As measured, SrIn2O4 (Pnma) has a volume of 13.10 Å³/atom (diffraction). Calculations on SrIn2O4 (Pnma) with DFT (r2SCAN) yield a mean atomic volume of 13.3 A^3/atom.
With DFT-PBEsol, we obtain for MgCa2F6 (P-31m, no. 162) (-3% uniaxial strain along [0001]) a mean atomic volume of 13.2 A^3/atom.